Formula & Space group & Case & experiment & Method & Remark & Cell volume per atom [Å3/atom] \\
\hline
WTi$_2$VS$_8$ & Cmm2, No. 35 & - & - & GFN1-xTB (tight binding) & doubtful: it relaxed to a cell whose proportions differ from the given one's by over 8% & 18 \\
FeB-type YPt & - & - & - & DFT (PBE) & - & 22 \\
trigonal WV$_4$CN$_4$ & P3m1 & - & - & PET-OMat-S (machine-learned potential) & - & 9 \\
MgZnGe2O6 & R3 & +1% biaxial strain in the (0001) plane & - & DFT (PBEsol) & - & 10 \\
ZrNiSi2 & Pmn21 & +1% biaxial strain in the (001) plane & - & DFT (PBEsol) & - & 14 \\
K$_6$Si$_2$O$_7$ & P2$_1$/c, No. 14 & (100) in-plane biaxial strain of +4.5% & unstrained K6Si2O7 (P21/c): volume = 17.05 Å³/atom (diffraction) & CHGNet 0.3.0+D3(BJ) (machine-learned potential) & - & 18 \\
bcc Nb & - & - & volume = 18.56 Å³/atom (diffraction) & WC & - & 18 \\
melilite-type Sr$_2$MnGe$_2$O$_7$ & - & - & - & PBE+U & - & 16 \\
T-La2CuO4 & I4/mmm & +1.2% biaxial strain in the (110) plane & unstrained La2CuO4 (Cmce): volume = 13.63 Å³/atom (diffraction) & DFT (PBE) & - & 14 \\
SnSb$_2$Te$_4$ & I$\bar{4}$m2, No. 119 & - & SnSb2Te4 (R-3m): volume = 31.94 Å³/atom (diffraction) & MACE-MPA-0 (machine-learned potential) & - & 34 \\
BaSrHfNbO6 & Pmmm & - & - & DFT (PBE) & - & 14 \\
LaAgO2 & P63/mmc & at 20 GPa & - & SevenNet-l3i5 (machine-learned potential) & - & 17 \\